Calculated properties

| compound | space group | system | measured | theory | remark | result |
|---|---|---|---|---|---|---|
| LaGaO3 | Pm-3m, #221 | - | LaGaO3 (orthorhombic perovskite, Pnma): band gap = 4.4 eV | mBEEF | - | computed band gap 4.1 eV |
| Ag2SiS3 | P21/c | +3% uniaxial strain along [010], other dimensions held | - | r²SCAN | - | hole mass (harmonic mean over directions) 1.889 m_e; energy relative to the unstrained cell 3.507 meV/atom; uniaxial stress, positive in tension 1.736 GPa |
| Ag2In2SnSb | R3m, #160 | - | - | MACE-MPA-0 (machine-learned potential) | - | volume 26 Å³ per atom |
| Ir3Ge7-type Mo3Sb7 | - | +2% uniaxial strain along [001] | - | PET-OMat-S (machine-learned potential) | - | volume 23 Å³ per atom |
| La2NiSn | Pnma, #62 | - | - | SevenNet-0 (machine-learned potential) | doubtful: it relaxed to a cell whose proportions differ from the given one's by over 8% | lowest optical phonon at the zone centre (negative if imaginary) 34.12 cm⁻¹ |
| CV2 | Pbcn | at 5 GPa | CV2 (Pbcn) at ambient pressure: volume = 10.99 Å³/atom (diffraction) | r²SCAN | - | volume 11 Å³ per atom |
| PtAu2InBi | P3m1, #156 | - | - | HISS | - | volume 25 Å³ per atom |
| ZnCd3S4 | I-42m | - | - | r²SCAN | - | formation energy -0.8 eV per atom |
| FePt2Ni | I4/mmm, #139 | - | - | PBEsol | - | computed band gap 0.0 eV |
| BaMgAuSi2 | I-4m2, #119 | - | - | HSE06 | - | formation energy -0.4 eV per atom |
| TiSn3S8 | P3m1, #156 | - | - | SevenNet-l3i5+D3(BJ) (machine-learned potential) | - | bulk modulus 39 GPa |
| In4Al3PAs6 | R3m, #160 | - | - | r²SCAN | - | mean electron effective mass 0.07 electron masses |
| Bi6O8S | R-3, #148 | - | - | r²SCAN0 | - | computed band gap 3.7 eV |
| Pt2Ta2SSe7 | P3m1, #156 | - | - | HSE06+D3(BJ) | doubtful: it includes the strain energy of another functional's geometry | formation energy -0.7 eV per atom |
| Ta2CoNiSi2 | R-3m, #166 | - | - | PET-OMat-S (machine-learned potential) | - | bulk modulus 165 GPa |
| Hf3TaSn2 | P-3m1, #164 | - | - | WC | doubtful: it includes the strain energy of another functional's geometry | formation energy -0.3 eV per atom |
| C5H8BrIN2OTe | P-1 | - | - | HSE06+D3(BJ) | - | bulk modulus 14 GPa |
| BiZnSbO | P4/nmm, #129 | - | - | HSE06 | - | computed band gap 0.0 eV |
| MAX-phase Zr2InN | - | -1% uniaxial strain along [0001] | - | HISS | - | volume 17 Å³ per atom |
| SrPbCu4O6 | C2/m, #12 | -4.5% uniaxial strain along [100] | - | r²SCAN | - | lattice constant a 7.489 Å; lattice constant b 7.203 Å; lattice constant c 6.211 Å; density 6.710 g/cm³; mean distance to the nearest neighbour 2.007 Å; shortest distance from Sr to its first shell of neighbours 2.598 Å |
| W3ZrS6Te2 | Imm2 | -1% uniaxial strain along [001] | - | HSE06+D3(BJ) | - | computed band gap 0.0 eV |
| CaPdAgSi2 | I-4m2, #119 | - | - | PET-OMat-S (machine-learned potential) | - | lowest optical phonon at the zone centre (negative if imaginary) 98.33 cm⁻¹ |
| V5Te4 | I4/m | at 3 GPa | - | PBEsol | - | density of states within about 0.2 eV of the Fermi level 0.667 states/eV per atom; spin polarisation near the Fermi level 1.10 %; largest spin moment on one atom 0.065 μB |
| sillimanite (Al2SiO5) | - | - | volume = 10.38 Å³/atom (298 K, diffraction) | r²SCAN | - | volume 10 Å³ per atom |